formula, symmetry, case, experiment, functional, remark, result
CuCd2As2O8, P-1, -, -, PBEsol, -, softest optical mode frequency at q = 0 (negative if unstable) 67.81 cm⁻¹
Hg3ZnSeTe3, Cm, -, -, r2SCAN, -, mean interatomic distance between mercury and its 4 nearest neighbouring atoms 2.798 Å
In4GaSb5, Imm2, +2.4% biaxial strain in the (001) plane, -, LDA, -, volume per atom 33 Å³/atom
SrBaAgBi, F-43m, -, -, PBEsol, -, volume per atom 33 Å³/atom
Sr3Ti2SnO9, P-3m1, -, -, rigid-ion Morse (force field), -, softest optical mode frequency at q = 0 (negative if unstable) 115.9 cm⁻¹
B2 TiRu, Pm-3m, -, -, LDA, without LO-TO splitting, top zone-centre optical mode 237 cm⁻¹
CrCl3, R-3c, on the lattice of MoCl3, "unstrained CrCl3 (monoclinic layered, C2/m): optical gap 3.1 eV (optical transmission)", rSCAN, -, calculated bandgap energy 1.6 eV
AgNi2InSb, P3m1, -, -, PET-OMat-S (machine-learned potential), -, volume per atom 17 Å³/atom
K2AuAs, Cmcm, -, -, HSE06, doubtful, mh* (harmonic average over directions) 1.344 mₑ
Nb8Ni3Ru, C2/m, -2% biaxial strain in the (001) plane, -, N12, -, DOS near EF (about ±0.4 eV) 1.005 states/eV per atom; E_strain 11.41 meV atom⁻¹; direction-averaged in-plane stress σip (positive for tension) -5.005 GPa
TaNbPt8, P4/m, -, -, PBEsol, -, volume per atom 15 Å³/atom
RaMgPH, P3m1, +0.5% biaxial strain in the (0001) plane, -, r2SCAN+D3(BJ), -, softest optical mode frequency at q = 0 (negative if unstable) 125.4 cm⁻¹; one-third of the trace of the high-frequency dielectric tensor 6.720; mean long-wavelength refractive index 2.592; double refraction (ne − no) -0.075
Ba3SiO, Imma, -, -, r2SCAN, -, volume per atom 31 Å³/atom
Rb2SnBrCl3I2, Fmm2, -, -, PBEsol, -, me* 0.33 mₑ
InScMo2O8, P-3m1, -, -, PBEsol, -, softest optical mode frequency at q = 0 (negative if unstable) 15.91 cm⁻¹; one-third of the trace of the high-frequency dielectric tensor 3.880; mean long-wavelength refractive index 1.970
Ba2BiSbO6, C2/m, "+3% uniaxial strain along [100], other dimensions held", -, PBEsol, -, calculated lowest direct band-gap energy E_dir 2.554 eV
Mg2SiGeN4, Pc, -, -, PBEsol, -, bulk modulus B 166 GPa
ZnGa2Se2S2, C2, -, -, PET-OMat-S+D3(BJ) (machine-learned potential), -, formation energy per atom -0.7 eV per atom
Ru2Ni3Ag, P4/mmm, -, -, MS2, -, DOS near EF (about ±0.2 eV) 1.097 states/eV per atom
In3AlAs2Sb2, Cmm2, -, -, SevenNet-l3i5 (machine-learned potential), -, volume per atom 31 Å³/atom
TaW3Nb2, Cmm2, -, -, LDA, doubtful: it includes the strain energy of another functional's geometry, formation energy per atom 0.0 eV per atom
SrNiF6, R-3m, -3% biaxial strain in the (11-20) plane, -, r2SCAN, -, (11-20) out-of-plane strain 2.932 %
HfRuFeAl, F-43m, -, -, HSE06, without LO-TO splitting, top zone-centre optical mode 240 cm⁻¹
InGaTe2, P4/mmm, -, -, r2SCAN, -, cell length a 4.268 Å; unit-cell parameter c 6.141 Å; mass per unit volume 6.529 g/cm3; mean NN distance 3.018 Å; shortest center-to-vertex distance in the Ga coordination polyhedron 3.018 Å; d_max from Ga to its first coordination shell 3.071 Å